First-principles data

According to SevenNet-0 (machine-learned potential), TaNbN [P4/nmm] has a C44 of 46.68 GPa. According to PBE0@PBE, K4SrSe2F2 [P4/mmm] (+2.4% uniaxial strain along [001], other dimensions held) has a calculated lowest direct bandgap of 2.983 eV. According to DFT (LDA), Hg2AsBr [R3m] has a lowest zone-center optical phonon frequency (negative if imaginary) of 16.85 cm^-1. At the PBE+D3(BJ) level, Al3P2As [P3m1] (+0.5% uniaxial strain parallel to [0001]) shows a calculated lowest direct bandgap of 2.462 eV. At the MACE-MPA-0 (machine-learned potential) level, Sr2TiSnO6 [P4/mmm] (fixed Ba2TiSnO6 cell) shows a lowest zone-center optical phonon frequency (negative if imaginary) of -291.9 cm^-1. According to MACE-MPA-0 (machine-learned potential), Sc5Al2N7 [R-3m] has a polycrystalline shear modulus in the Voigt-Reuss-Hill approximation of 146.0 GPa, a Young's modulus (Voigt–Reuss–Hill average) of 356.8 GPa, a C11 of 424.8 GPa, a C12 of 127.3 GPa, a C13 of 87.32 GPa and a C33 of 471.4 GPa. According to DFT-PBEsol, ordered Cs0.5Rb0.5CaI3 [P4/mmm] (fixed CsRbPb2I6 cell) has a bulk elastic modulus of 11 GPa. At the DFT-PBEsol level, ordered Na0.5Li0.5MgF3 [Amm2] (pressure: 2.5 GPa) shows a hole effective mass (harmonic mean over directions) of 2.188 m_e. At the DFT-PBE level, Pt3Hg3Ga2 [Pmm2] shows a calculated energy band gap of 0.00 eV. At the GW (G0W0@PBE) level, ZrO2 [I4_1/amd] (fixed TiO2 cell) shows a calculated lowest direct bandgap of 5.754 eV. Experimentally, unstrained ZrO2 (monoclinic, P21/c) has a smallest direct gap of 5.3 eV (electron energy loss spectroscopy). At the PW91 level, TlBiSe2 [R-3m] shows a calculated energy band gap of 0.28 eV. At the MACE-MPA-0 (machine-learned potential) level, HfNbO4 [P4/mmm] shows a C44 of 48.69 GPa, a Poisson's ratio (Voigt–Reuss–Hill average) of 0.347, a longitudinal wave speed c_L in a polycrystal of 6.786 km/s, a polycrystalline shear wave velocity of 3.283 km/s and a θ_D from elastic constants of 497.4 K. According to HSE06@PBE, Hf2ZrO6 [Immm] has a calculated energy band gap of 5.49 eV. According to PBE+D3(BJ), a 2D form of ordered AlTe0.25Se0.5S0.25 (isotropic in-plane strain of +3%) has an energy difference ΔE with respect to the unstrained lattice of 14.85 meV atom⁻¹ and an average in-plane stress (tensile positive) of 2.384 N/m. At the PET-MAD-S 1.6 (machine-learned potential) level, Hg3Se2Te [P3m1] shows a mean atomic volume of 31.7 Å3/atom. At the RPBE+D3 level, a 2D form of Bi2Te3 shows an electron affinity (EA) of 4.22 eV.